First-principles data

crystal	symmetry	theory	remark	result	lab value
layered perovskite Rb2MnF4	-	DFT (r2SCAN)	-	volumetric mass density 4.05 g/cm³; energy above the convex hull of competing phases -4 meV/atom; atomization energy per atom 4.15 eV/atom	density = 3.987 g/cm³ (K2NiF4 type, X-ray density)
orthorhombic B1 K1 Na2 O3	Pmmn	DFT (r2SCAN)	-	mean atomic volume 13.3 Å³/atom	volume = 13.45 Å³/atom (diffraction)
triclinic K2 Se5 Tl8	P1	hybrid DFT (HSE06)	-	theoretical minimum direct energy gap 0.73 eV	-
rhombohedral Au1 Br3 Li2	R-3m	r2SCAN+rVV10	-	mean atomic volume 23.4 Å³/atom	-
orthorhombic Na2 Pt1 Se2	Cmc2_1	r2SCAN+rVV10	-	volumetric mass density 6.01 g/cm³; energy above the convex hull of competing phases -27 meV/atom; atomization energy per atom 3.70 eV/atom	-
hexagonal Co2 La1 Pt3	P6/mmm	DFT (PBE)	-	mean atomic volume 17.3 Å³/atom	-
hexagonal Co1 Ni4 Th1	P-6m2	DFT (r2SCAN)	-	mean atomic volume 13.8 Å³/atom	-
FeMoO4	P2/c	DFT (r2SCAN)	-	E_form -1.88 eV/atom	FeMoO4 (phase not stated): formation enthalpy = -1075 kJ/mol (298 K)
trigonal F3 H3 Mg5 Ni4 O9	P3m1	r2SCAN+U	-	mean atomic volume 9.6 Å³/atom	-
ZrCu5	F-43m	DFT (r2SCAN)	-	magnetic moment 0.00 μ_B/atom	-
Ca2SeBr2	P-3m1	hybrid DFT (HSE06)	-	theoretical minimum direct energy gap 4.90 eV	-
monoclinic I1 O2	P2_1/c	diffusion Monte Carlo on cohesion (with LDA's fixed nodes, against r2SCAN+rVV10)	-	DMC correction to E_coh -0.35 eV/atom	-
hexagonal perovskite NaBa3Ru2O9	-	DFT (r2SCAN)	-	maximum local magnetic moment 1.17 Bohr magnetons; Js 0.00 T; magnitude of the spin polarization at the Fermi level 0.0 %; energy gain of the FM state over the most stable alternative spin configuration -21 meV per magnetic atom	-
triclinic Mn2 O6 Ru1 Ti1	P-1	r2SCAN+U	the magnetic order is undecided	maximum local magnetic moment 4.07 Bohr magnetons; Js 0.86 T; magnitude of the spin polarization at the Fermi level 100 %; energy gain of the FM state over the most stable alternative spin configuration 3.8 meV per magnetic atom	-
Ni4PdO5	R-3m	r2SCAN+U	-	theoretical minimum direct energy gap 1.35 eV	-
rhombohedral Ag2 Cl1 K3 Te2	R-3m	hybrid DFT (HSE06)	-	theoretical minimum direct energy gap 1.61 eV	-
BaY2NiO5	Immm	r2SCAN+U	-	theoretical minimum direct energy gap 2.96 eV	band gap = 2.3 eV (photoemission and inverse photoemission)
tetragonal Co1 Mn1 Se2	I-42d	r2SCAN+rVV10	-	volumetric mass density 5.00 g/cm³; energy above the convex hull of competing phases 33 meV/atom; atomization energy per atom 4.05 eV/atom	-
trigonal Lu2 Na1 P1 S2	P-3m1	DFT (r2SCAN)	-	theoretical minimum direct energy gap 2.05 eV	-
NaScPt2	Fm-3m	DFT (r2SCAN)	-	theoretical band gap 0.00 eV	-
KCoO2	I-42d	a study of an altermagnet's splitting in HSE06 (with r2SCAN+U's k-mesh correction)	from a coarse k-mesh	average altermagnetic splitting ⟨ΔE⟩ from HSE06 0.014 eV	-
trigonal Hf1 I6 Zr1	P31m	r2SCAN+rVV10	-	volumetric mass density 5.63 g/cm³; energy above the convex hull of competing phases -3 meV/atom; atomization energy per atom 3.73 eV/atom	-
Y2Ga3	Fdd2	DFT (PBE)	-	E_form -0.65 eV/atom	-
tetragonal Al1 K1 S4 Si1	P4/nbm	DFT (r2SCAN)	-	volumetric mass density 2.03 g/cm³; atomization energy per atom 4.22 eV/atom	-
orthorhombic F6 Mg1 Zr1	Imma	hybrid DFT (HSE06)	-	theoretical band gap 7.11 eV	-
TiPdSb4	I422	DFT (r2SCAN)	-	mean atomic volume 22.0 Å³/atom	-
tetragonal Co1 F6 K2 Ni1	P4/mmm	r2SCAN linear response, Monte Carlo	-	linear-response Néel temperature TN 243 K	-
orthorhombic F11 K3 Si2	Cmme	r2SCAN+rVV10	-	mean atomic volume 15.2 Å³/atom	-
Nb2Re2N3	P63/mmc	DFT (PBE)	-	magnetic moment 0.00 μ_B/atom	-
orthorhombic Fe1 O6 Si2 Sr1	Cmcm	r2SCAN+U	-	mean atomic volume 14.6 Å³/atom	-
phoenicochroite (Pb2CrO5)	-	DFT (PBE)	-	E_form -1.58 eV/atom	formation enthalpy = -1172 kJ/mol (298.15 K, acid solution calorimetry)
rhombohedral Ni5 Sn4 Zr4	R3m	DFT (PBE)	-	volumetric mass density 7.90 g/cm³; atomization energy per atom 5.33 eV/atom; DOS at the Fermi level 0.31 per eV per atom	-